Crystal & Space group & Case & Functional & Volume [Å3/atom] & observed \\
\hline
beta-NbPO₅ & Pnma & -1% uniaxial deformation along [100] & GGA-PBEsol & 14.6 & unstrained NbPO5 (Pnma): volume = 14.25 Å³/atom (diffraction) \\